SrHg3 (P63/mmc, no. 194), Ba_Sr center, Ba doping level: 16.7%; DFT (PBEsol); density of states within about 0.4 eV of the Fermi energy: 0.530 states/eV per atom
BaMgIn3 (I4mm, no. 107), neutral C_i center, supercell of 25 atoms; AM05; density of states within about 0.4 eV of the Fermi energy: 0.419 states/eV per atom
Mg4Zn3 (P6/mmm, no. 191), Ag_Mg center (14-fold site), substituted fraction x = 1/24; r2SCAN+D3(BJ)-ATM; density of states within about 0.4 eV of the Fermi energy: 0.294 states/eV per atom
AtCl3 (Cmc21); rVV10; B_0: 15 GPa
AlTiTaO6 (P42nm, no. 102), (100) surface, film thickness 4.6 Å; DFT (PBEsol); computed E_g (direct): 3.288 eV
ε-FeSi-type NiSi, Al_Si center, substituted fraction x = 1/16; PET-MAD-S 1.6 (machine-learned potential); substitution energy E_sub: -1.0 eV
NbMoS2Se2 (Cm), sheet, 1 layer; r2SCAN+D3(BJ)-ATM; E_form: -0.9 eV per atom
MgZnO2 (Pmma, no. 51), (100) surface, film thickness 10.6 Å; hybrid DFT (HSE06); mean nearest-neighbor separation: 2.100 Å; slab thickness between the outermost nuclei: 8.546 Å; minimum distance between any two atoms: 2.064 Å
spinel Sn3N4 (Fd-3m, no. 227); PET-OMAD-S+D3(BJ) (machine-learned potential); E_form: -0.1 eV per atom
Ti5VRh6 (Immm, no. 71), (001) surface, film thickness 12.1 Å; hybrid DFT (HSE06); density of states within about 0.2 eV of the Fermi energy: 0.469 states/eV per atom
BaZnOS (Pca21, no. 29); PET-OMAD-S (machine-learned potential); cell volume per atom: 21 Å^3/atom [measured: BaZnOS (Cmcm): volume = 19.47 Å³/atom (240 K, diffraction)]
MgIn2 (Cm, no. 8), (010) surface, film thickness 10.0 Å; HSEsol; electron work function: 3.8 eV